Simulation summary

When tetragonal Al$_{2}$CH$_{2}$ [I-4m2] is calculated with HSE06@PBE, the calculated smallest valence-to-conduction band gap at the same k-point is 2.829 eV.

When PI3 [R-3] (at 2 GPa) is calculated with HSE06, the calculated smallest valence-to-conduction band gap at the same k-point is 2.681 eV.

We ran HSE06@PBE on KLaAu4O8 [I-4] and found that its calculated smallest valence-to-conduction band gap at the same k-point is 3.260 eV.

When trigonal Mo$_{2}$S$_{3}$Se [P3m1] is calculated with GW (G0W0@LDA) (remark: doubtful), the calculated smallest valence-to-conduction band gap at the same k-point is 1.705 eV.

We ran PBE on orthorhombic SnSi$_{2}$ [Imm2] (constrained to the GeSi$_{2}$ lattice) (remark: doubtful: the gap is so narrow that the bands may be crossed or inverted) and found that its calculated smallest valence-to-conduction band gap at the same k-point is 0.393 eV.

We ran HSE06@PBE on trigonal K$_{2}$BiAsSnS$_{6}$ [P3] (+1% (0001) biaxial strain) and found that its calculated smallest valence-to-conduction band gap at the same k-point is 2.166 eV.

In the lab, unstrained ScNbO4 (monoclinic wolframite-type, P2/c) shows a band gap of 4.8 eV (powder, UV-vis diffuse reflectance). When orthorhombic scandium niobate [Cmmm] (shear strain of +2.4% between the [100] and [001] directions) is calculated with LDA, the calculated smallest valence-to-conduction band gap at the same k-point is 2.176 eV.

Experimentally, HfO2 (P21/c) has a smallest direct gap of 5.61 eV (monoclinic, powder, 300 K, diffuse reflectance). When baddeleyite-type hafnium oxide is calculated with revPBE, the calculated smallest valence-to-conduction band gap at the same k-point is 4.202 eV.

When BaPbPI [Pmm2] is calculated with HSE06, the calculated smallest valence-to-conduction band gap at the same k-point is 1.309 eV.

We ran PBE on rhombohedral Ag$_{2}$TaNbO$_{6}$ [R3] and found that its calculated smallest valence-to-conduction band gap at the same k-point is 2.118 eV.

Experiment gives MgZnO2 (alloy, P63mc) a band gap of 4.5 eV (film). When MgZnO2 [R-3m] (-1% biaxial strain in the (0001) plane) is calculated with PBE, the calculated smallest valence-to-conduction band gap at the same k-point is 2.778 eV.

We ran HSEsol on NaAlTe2 [I4/mcm] (+3% uniaxial strain along [100]) and found that its calculated smallest valence-to-conduction band gap at the same k-point is 1.988 eV.

We ran HSE06@PBE on monoclinic SnSSe [Cm] (under uniaxial strain of -2% in the [010] direction) and found that its calculated smallest valence-to-conduction band gap at the same k-point is 1.406 eV.

We ran PBE0@PBE on a sheet of HfZrS$_{2}$Se$_{2}$ (both in-plane lattice constants changed by -0.75%) and found that its calculated smallest valence-to-conduction band gap at the same k-point is 2.239 eV.

We ran PBE0 on monoclinic InGaScAlO$_{6}$ [Cm] (-1.2% (001) biaxial strain) and found that its calculated smallest valence-to-conduction band gap at the same k-point is 5.627 eV.

When trigonal Sn$_{2}$SSe$_{3}$ [P-3m1] (+3% (0001) biaxial strain) is calculated with PBE+D3(BJ), the calculated smallest valence-to-conduction band gap at the same k-point is 0.219 eV.